First-principles data

We ran r²SCAN+U+rVV10 on CuVMoI₆ (P4₂/m) and found that its atomic volume is 34.6 Å³/atom.
We ran r²SCAN+rVV10 on BaMgSn₂Se₆ (P2₁2₁2₁) and found that its atomic volume is 28.0 Å³/atom.
We ran r2SCAN on ZnHfRuO₆ (P2₁/c) and found that its atomic volume is 10.8 Å³/atom.
We ran r²SCAN+rVV10 on AlSn₃Sb₃ (P3m1) and found that its atomic volume is 29.0 Å³/atom.
We ran r2SCAN on ZnHfN (Pmma) and found that its atomic volume is 12.4 Å³/atom.
When MgMn3Al2Ge2 (P-4m2) is calculated with r2SCAN, the atomic volume is 15.2 Å³/atom.
We ran r2SCAN on RuS₂ (Pnnm) and found that its atomic volume is 15.4 Å³/atom. Experiment gives RuS2 (Pa-3) a volume of 14.72 Å³/atom (diffraction).
We ran r2SCAN on Zn₃WO₆ (R3̄) and found that its atomic volume is 11.1 Å³/atom.